compound; symmetry; system; functional; remark; result; experiment
cubic perovskite PbSnO3; Pm-3m; -; GW (G0W0 from PBE); -; computed smallest direct gap 3.915 eV; PbSnO3 (Fd-3m): band gap 2.8 eV (powder, UV-vis diffuse reflectance)
YInAlN3; P4mm, #99; -; r²SCAN; -; computed band gap 0.41 eV; -
Th5Sn3; P63/mcm, #193; -; SevenNet-l3i5 (machine-learned potential); -; lowest optical phonon at the zone centre (negative if imaginary) 39.03 cm⁻¹; -
Ga6AlInP8; Pm, #6; +0.8% strain applied along the [010] axis; PBE; -; "longest distance from In to its first shell of neighbours 2.542 Å; mean transverse strain -0.180 %"; -
Cu2O; Pn-3m; +2% uniaxial strain along [111]; PBEsol; -; computed band gap 0.52 eV; unstrained Cu2O (Pn-3m): band gap 2.1 eV (direct)
Tm2Ni7AlAs3; I-4m2, #119; -; PBE; -; energy of formation -0.66 eV/atom; -
GeBi2Te4; -; freestanding sheet; PBE; -; hole mass (harmonic mean over directions) 0.439 m_e; -
CdZnSeTe; P3m1; -4.5% uniaxial strain along [1-100]; PBE; -; "lattice constant a 4.239 Å; lattice constant c 7.198 Å; density 5.519 g/cm³; mean distance to the nearest neighbour 2.562 Å; shortest distance from Se to its first shell of neighbours 2.480 Å; longest distance from Se to its first shell of neighbours 2.674 Å"; -
ordered Nb0.5Ta0.5Si; Pmm2, #25; external pressure of 2.5 GPa; r²SCAN+SOC; -; density of states within about 0.4 eV of the Fermi level 0.431 states/eV per atom; -
Ba2CaWS6; I4/m; -; rSCAN; -; hole mass (harmonic mean over directions) 0.394 m_e; -
SrCo2Si2O7; Pmn21; -; PBE+U; -; net moment 0.00 μB/atom; -
SnS2; Pa-3, #205; -; PBEsol; -; volume 20.8 Å³/atom; -
NaCl-type CsI; -; -1.5% (001) biaxial strain; PBEsol; -; mean electron mass 0.33 m_e; unstrained CsI (CsCl type, Pm-3m): electron mass 0.42 m_e (band mass, not polaron mass)
In8TeSSe6; Cm, #8; under biaxial strain of +1.6% in the (100) plane, other dimensions fixed; PBE+D3(BJ); -; "energy relative to the unstrained cell 3.755 meV/atom; mean in-plane stress, positive in tension 1.224 GPa"; -
AlSb; F-43m; -1% uniaxial strain along [111]; GW (G0W0 from PBE); -; computed band gap 1.61 eV; unstrained AlSb (sphalerite, F-43m): band gap 1.58 eV (300 K, indirect)
ordered Ge0.5Si0.5O2; I41md, #109; constrained to the SnSiO4 lattice; optB88-vdW; -; hole mass (harmonic mean over directions) 1.503 m_e; -
BaTiO2S; P4/mmm, #123; -; LDA; -; volume 15.5 Å³/atom; -
NiO2; Fd-3m, #227; -3% (001) biaxial strain; PBE; -; "energy relative to the unstrained cell 9.980 meV/atom; mean in-plane stress, positive in tension -4.906 GPa"; -
Pb2FeNbO6; P4/mmm; +0.8% biaxial strain in the (001) plane; SCAN; -; "density of states within about 0.2 eV of the Fermi level 0.106 states/eV per atom; spin polarisation near the Fermi level -58.35 %; largest spin moment on one atom 4.105 μB"; unstrained PbFe0.5Nb0.5O3 (alloy, rhombohedral perovskite, R3): ordered moment 0.8 μB (polycrystal, for Fe, 77 K, neutron diffraction)
In5GaN6; R3; -; SevenNet-l3i5 (machine-learned potential); -; "shear modulus (Hill average) 55.33 GPa; Young's modulus (Hill average) 145.7 GPa; elastic constant C11 210.1 GPa; elastic constant C12 103.5 GPa; elastic constant C13 82.72 GPa; elastic constant C33 231.6 GPa"; -
Au2CuIn3Sn6; P3m1, #156; -; PET-OMat-S (machine-learned potential); -; volume 26.0 Å³/atom; -
1T-SnSe2; P-3m1; +3% uniaxial strain along [1-100]; revPBE+D3(BJ); -; volume 25.0 Å³/atom; unstrained SnSe2 (P-3m1): volume 25.64 Å³/atom (diffraction)
CsCl-type RbBr; -; +1.5% strain applied along the [110] axis; GW (G0W0 from PBE); -; computed band gap 6.45 eV; unstrained RbBr (rock salt, Fm-3m): band gap 7.2 eV (mostly low-temperature values)
MnTe; P63/mmc, #194; sheared by +2.25% between the [0001] and [11-20] axes; PBEsol; -; "mean distance to the nearest neighbour 2.757 Å; shortest distance from Mn to its first shell of neighbours 2.757 Å; longest distance from Mn to its first shell of neighbours 3.119 Å"; -
MgZn7O8; C2/m; -1% biaxial strain in the (001) plane; PBEsol; -; volume 9.6 Å³/atom; -
Sc4Al3N7; R-3m, #166; under biaxial strain of +2% in the (0001) plane, other dimensions fixed; r²SCAN; -; mean electron mass 0.39 m_e; -
Sn2Ge3Si3; Cm; -; r²SCAN; doubtful: it includes the strain energy of another functional's geometry; energy of formation 0.12 eV/atom; -
HfGeO4; P-4m2; -; PBE; doubtful: it includes the strain energy of another functional's geometry; energy of formation -2.35 eV/atom; -
FePt2Ni; Cmmm, #65; +1% (001) biaxial strain; PBEsol; -; volume 13.2 Å³/atom; -
Ti4In2CN; P-3m1, #164; +1.5% strain applied along the [11-20] axis; PBEsol; -; "lattice constant a 3.098 Å; lattice constant c 13.84 Å; density 6.399 g/cm³; mean distance to the nearest neighbour 2.307 Å; shortest distance from In to its first shell of neighbours 2.974 Å; longest distance from In to its first shell of neighbours 3.140 Å"; -
MnNiSe2; R3m; on the lattice of MnNiTe2; LDA; -; net moment 0.78 μB/atom; -
Pb2Si4C3Ge3; P3m1, #156; -; rev-vdW-DF2; -; density of states within about 0.4 eV of the Fermi level 0.211 states/eV per atom; -